According to WC, rhombohedral Cu₂Cd₃P₁₀ [R3m] (-0.5% axial strain in the [1-100] direction) has a hole effective mass (harmonic mean over directions) of 0.304 mₑ.
At the GGA-PBE level, YSc2In2N5 [Cm] shows a CBM effective mass of 0.46 mₑ.
At the LDA level, rhombohedral AlBSb₂ [R3m] shows a formation energy from the elements of 0.29 eV atom⁻¹.
At the Tersoff (force field) level, monoclinic ordered Ge₀.₁₈₇₅Si₀.₈₁₂₅ [Pm] ((001) biaxial strain, ε = +0.75%) shows a mean atomic volume of 20.7 A^3/atom.
According to r2SCAN+D3(BJ), rhombohedral La₂GeBr₂ [R-3m] has a CBM effective mass of 0.43 mₑ.
At the PBE0 level, tetragonal Ba₂ZrTiO₆ [P4mm] shows a calculated energy band gap of 4.64 eV. In experiments on Ba2ZrTiO6 (alloy, Pm-3m), the band gap is 3.3 eV (diffuse reflectance).
At the GGA-PBEsol level, rock salt titanium monocarbide shows a density ρ of 5.025 g/cc, a mean nearest-neighbor separation of 2.147 Å, a unit-cell parameter a of 4.293 Å and a mean Ti-site bond distance (CN = 6) of 2.147 Å. Measurements on it find a density of 4.92 g/cm³ (298 K) and a = 4.328 Å (face-centred cubic).
According to HSE03, a sheet of PbHgSe2 (+1.5% biaxial strain in its plane) has a calculated lowest direct band-gap energy E_dir of 0.766 eV.